[r2SCAN] Re2ZrHo2Si3 in Cmcm: heat of formation = -0.69 eV per atom
[r²SCAN+rVV10] Cd4GeSi3SbAs7 in P1: mean atomic volume = 24.7 Å3/atom
[r²SCAN+rVV10] Al4ScRbCTeSe5 in Cm: bulk modulus K = 69 GPa
[r²SCAN+rVV10] Mg3Te2Se in Cc: splitting between the lowest and next conduction bands at the conduction band minimum = 0.97 eV, minimum splitting between the top two valence bands near the VBM = 0.00 eV, effective hole mass mh* along the direction of smallest mass = 0.61 m_0, hole effective mass in the heaviest direction = 2.93 m_0, absolute VBM offset between spin channels = 0.00 eV, energy separation between the highest and second-highest valence bands at the VBM k-point = 0.07 eV
[r²SCAN+U+rVV10] CaNi(CO3)2 in R-3: mass per unit volume = 3.50 g/cc, decomposition energy ΔEd (compound minus competing phases) = 8 meV/atom
[r2SCAN] Pt2CsGe2(001) surface in I4/mmm: surface energy = 0.31 J/m2
[r²SCAN+rVV10, against HSE06's band edges] TiSe3 (titanium triselenide) in P21/m, H at an interstitial site: energy separation between the deepest defect level and the nearest band edge = 0.12 eV, EC − ED = 0.12 eV, acceptor level position above Ev = 0.40 eV, ΔE_form(H_i, q = +1) at the VBM = 1.38 eV
[r2SCAN] Al2SrC2 in Pnma: mean atomic volume = 13.6 Å3/atom
[a fit to the RPA's screening (on r²SCAN's bands)] BaMg2N2 in P-3m1: inverse screening length = 1.29 Å⁻¹
[r2SCAN] ZnCrO4 (zinc chromate) in I-4: magnetic moment = 0.00 μ_B/atom
[G₀W₀@r²SCAN] BN (boron nitride) in R3m, start: r²SCAN: minimum over k of Ec(k) − Ev(k) in r2SCAN-based G0W0 = 10.10 eV, difference between the direct and fundamental band gaps (G0W0 from r2SCAN) = 2.24 eV; vs experiment: BN (hexagonal (h-BN), P63/mmc): smallest direct gap = 6.45 eV (film, doped, 300 K, photocurrent excitation spectroscopy)
[HSE06] SrMgBiI in P-3m1: calculated Eg^dir = 1.94 eV, calculated energy gap including spin-orbit interaction = 1.26 eV
[r²SCAN+rVV10] IrSc7Br12 in R-3: mass per unit volume = 4.54 g/cc, decomposition energy ΔEd (compound minus competing phases) = -1 meV/atom, atomisation energy per atom = 4.48 eV per atom
[r2SCAN] V4Al2O9 in P321 (remark: the magnetic order is undecided): maximum magnetic moment on an individual atom = 1.50 Bohr magnetons, magnetization = 0.00 T
[LDA] Mg2SnTe4 in I-4, compare: mixture: LDA equilibrium volume = 32.70 Å3/atom, LDA-calculated formation enthalpy ΔHf at 0 K = -0.481 eV per atom
[r²SCAN+rVV10] Sn3Mg5Si2P10(101) surface in I-4 (remark: may be polar): surface energy = 1.05 J/m2
[r²SCAN+U] VF2 (vanadium(II) fluoride) in I4/m: bulk modulus K = 45 GPa
[r2SCAN] Mo2RuIn17SbO36 in P1: magnetic moment = 0.00 μ_B/atom
[r2SCAN] Sr6Mo5O24As in P-1: heat of formation = -2.62 eV per atom
[r²SCAN+rVV10] RbGa3 in I-4m2: mass per unit volume = 5.05 g/cc, decomposition energy ΔEd (compound minus competing phases) = -52 meV/atom, atomisation energy per atom = 2.71 eV per atom
[r2SCAN] Hf3Th2GaN3(130) surface in Cmcm: work function Φ = 3.06 eV
[r2SCAN] SnSbF5(010) surface in Cc: CO adsorption energy with the functional used in this calculation = -0.14 eV, CO bond distance in the adsorbed state = 1.126 Å
[r²SCAN+rVV10] Al5Ga2Te10(11-20) surface in R3: surface energy = 0.30 J/m2
[r2SCAN] orthorhombic lead zirconate(001) surface: ionisation energy = 5.51 eV